Computed values

## AlCa2NbO6 in Fm-3m, cubic
BEEF-vdW results
shear modulus (Hill average): 102.0 GPa
Young's modulus (Hill average): 255.0 GPa
elastic constant C11: 300.6 GPa
elastic constant C12: 105.0 GPa
elastic constant C44: 104.8 GPa

## PtS3SeTi in Pm, monoclinic
rev-vdW-DF2 results
shear modulus (Hill average): 25.83 GPa
Young's modulus (Hill average): 64.17 GPa
Poisson's ratio (Hill average): 0.242

## AsCuN2 in I-42d, tetragonal
vdW-DF2 results
shear modulus (Hill average): 55.13 GPa
Young's modulus (Hill average): 142.0 GPa
elastic constant C11: 161.7 GPa
elastic constant C12: 90.68 GPa
elastic constant C13: 86.13 GPa
elastic constant C33: 156.4 GPa

## CoNi3Cu4 in P-4m2
PBEsol results
shear modulus (Hill average): 77.37 GPa
Young's modulus (Hill average): 205.3 GPa
elastic constant C11: 252.8 GPa
elastic constant C12: 167.6 GPa
elastic constant C13: 171.1 GPa
elastic constant C33: 252.9 GPa

## Cu2SeSnTe3Zn in Ama2, orthorhombic
PET-OMat-S (machine-learned potential) results
shear modulus (Hill average): 20.66 GPa
Young's modulus (Hill average): 54.13 GPa
Poisson's ratio (Hill average): 0.310
longitudinal speed of sound in a polycrystal: 3.620 km/s
transverse speed of sound in a polycrystal: 1.900 km/s
elastic Debye temperature: 208.3 K

## Al3As2CuS2 in P-4m2, tetragonal, lattice fixed to that of CuAl3As2Se2
r2SCAN results
shear modulus (Hill average): 39.03 GPa
Young's modulus (Hill average): 94.96 GPa
elastic constant C11: 122.6 GPa
elastic constant C12: 13.53 GPa
elastic constant C13: 35.61 GPa

## As2S3 (arsenic trisulfide) in P21/m, monoclinic
SOGGA results
shear modulus (Hill average): 21.28 GPa
Young's modulus (Hill average): 50.65 GPa
Poisson's ratio (Hill average): 0.190
longitudinal speed of sound in a polycrystal: 3.759 km/s
transverse speed of sound in a polycrystal: 2.325 km/s
expt.: As2S3 (amorphous): shear modulus 6.24 GPa (glass, listed for glass transition range), Young's modulus 16.3 GPa, Poisson's ratio 0.295, longitudinal speed of sound 2.6 km/s (298 K), transverse speed of sound 1.49 km/s (290 K)

## GaSb in I-4m2
PET-MAD-S 1.6 (machine-learned potential) results
shear modulus (Hill average): 29.00 GPa
Young's modulus (Hill average): 74.70 GPa
energy relative to the wurtzite structure: 288.2 meV/atom
Poisson's ratio (Hill average): 0.288
longitudinal speed of sound in a polycrystal: 3.790 km/s
transverse speed of sound in a polycrystal: 2.068 km/s
expt.: GaSb (F-43m): shear modulus 34 GPa (polycrystal, 298 K), Poisson's ratio 0.248 (isotropic average of measured elastic constants), longitudinal speed of sound 4.3 km/s, transverse speed of sound 2.52 km/s; GaSb (zincblende, F-43m): Young's modulus 88 GPa (isotropic polycrystal average)

## AlAs3Ga3Sb in P3m1, trigonal
PBEsol results
shear modulus (Hill average): 36.32 GPa
Young's modulus (Hill average): 91.62 GPa
elastic constant C11: 115.8 GPa
elastic constant C12: 43.36 GPa
elastic constant C13: 29.75 GPa
elastic constant C33: 138.4 GPa

## Ag3BiCd2O6 in C2/m, monoclinic
MACE-MPA-0 (machine-learned potential) results
shear modulus (Hill average): 22.40 GPa
Young's modulus (Hill average): 61.67 GPa
Poisson's ratio (Hill average): 0.377
longitudinal speed of sound in a polycrystal: 3.995 km/s
transverse speed of sound in a polycrystal: 1.777 km/s
elastic Debye temperature: 233.8 K

## Ag2BeGeS4 in I-42m, tetragonal, lattice fixed to that of BeAg2SnS4
PBEsol results
shear modulus (Hill average): 26.48 GPa
Young's modulus (Hill average): 68.53 GPa
elastic constant C11: 73.43 GPa
elastic constant C12: 40.35 GPa
elastic constant C13: 45.94 GPa

## CrPt6Tl in P4/mmm, tetragonal
SevenNet-l3i5 (machine-learned potential) results
shear modulus (Hill average): 54.46 GPa
Young's modulus (Hill average): 150.9 GPa
elastic constant C11: 278.7 GPa
elastic constant C12: 216.4 GPa
elastic constant C13: 185.0 GPa
elastic constant C33: 259.3 GPa

## CaF6Ni in R-3, rhombohedral
PBEsol+U results
shear modulus (Hill average): 21.02 GPa
Young's modulus (Hill average): 55.85 GPa
elastic constant C11: 85.70 GPa
elastic constant C12: 34.66 GPa
elastic constant C13: 41.42 GPa

## Pb2MnWO6 in P21/c
r2SCAN results
remark: not the ground state
shear modulus (Hill average): 34.91 GPa
Young's modulus (Hill average): 96.85 GPa
highest zone-centre vibration of the computed cell: 782.4 cm⁻¹
largest spin moment on one atom: 4.354 μB
Poisson's ratio (Hill average): 0.387
longitudinal speed of sound in a polycrystal: 4.475 km/s

## Sn2C9Si5 in R3m
PET-OMat-S (machine-learned potential) results
shear modulus (Hill average): 68.49 GPa
Young's modulus (Hill average): 178.7 GPa
elastic constant C11: 203.3 GPa
elastic constant C12: 115.6 GPa
elastic constant C13: 98.82 GPa
elastic constant C33: 375.4 GPa

## Ba2IKO6 in Fm-3m, cubic
PBEsol results
shear modulus (Hill average): 32.79 GPa
Young's modulus (Hill average): 86.96 GPa
elastic constant C11: 182.4 GPa
elastic constant C12: 33.71 GPa
elastic constant C44: 17.57 GPa
Poisson's ratio (Hill average): 0.326

## antiperovskite Sr3SnO in Pm-3m
GAM results
shear modulus (Hill average): 30.04 GPa
Young's modulus (Hill average): 71.02 GPa
elastic constant C11: 66.08 GPa
elastic constant C12: 22.80 GPa
elastic constant C44: 37.42 GPa
Poisson's ratio (Hill average): 0.182

## Mo3Ta4 in I4mm, tetragonal
PET-OMAD-S (machine-learned potential) results
shear modulus (Hill average): 62.33 GPa
Young's modulus (Hill average): 170.1 GPa
energy relative to the C2/m structure: 48.73 meV/atom
Poisson's ratio (Hill average): 0.365
longitudinal speed of sound in a polycrystal: 4.495 km/s
transverse speed of sound in a polycrystal: 2.074 km/s

## AlCd2LiTe4 in I-42m, tetragonal
r2SCAN results
shear modulus (Hill average): 14.49 GPa
Young's modulus (Hill average): 38.20 GPa
elastic constant C11: 47.74 GPa
elastic constant C12: 26.72 GPa
elastic constant C13: 29.87 GPa

## H3Se2 in P1, triclinic
PET-OMAD-S+D3(BJ) (machine-learned potential) results
shear modulus (Hill average): 7.91 GPa
Young's modulus (Hill average): 19.74 GPa
Poisson's ratio (Hill average): 0.248

## CrHf2Rh in P4/mmm, tetragonal
PET-OMat-S (machine-learned potential) results
shear modulus (Hill average): 62.10 GPa
Young's modulus (Hill average): 164.3 GPa
elastic constant C11: 224.8 GPa
elastic constant C12: 125.1 GPa
elastic constant C13: 113.3 GPa
elastic constant C33: 238.9 GPa

## N4Na2TiW in I-4, tetragonal
MACE-MPA-0 (machine-learned potential) results
shear modulus (Hill average): 29.55 GPa
Young's modulus (Hill average): 74.69 GPa
elastic constant C11: 96.83 GPa
elastic constant C12: 26.22 GPa
elastic constant C13: 41.14 GPa
elastic constant C33: 66.31 GPa

## NSc2Sn in P63/mmc, hexagonal
PET-MAD-S 1.6 (machine-learned potential) results
shear modulus (Hill average): 82.32 GPa
Young's modulus (Hill average): 196.9 GPa
elastic constant C11: 212.6 GPa
elastic constant C12: 58.08 GPa
elastic constant C13: 49.02 GPa
elastic constant C33: 235.4 GPa

## Ga2In2La2O in I4/mmm, tetragonal
SevenNet-l3i5 (machine-learned potential) results
shear modulus (Hill average): 18.21 GPa
Young's modulus (Hill average): 48.20 GPa
elastic constant C11: 61.27 GPa
elastic constant C12: 37.51 GPa
elastic constant C13: 27.00 GPa
elastic constant C33: 110.6 GPa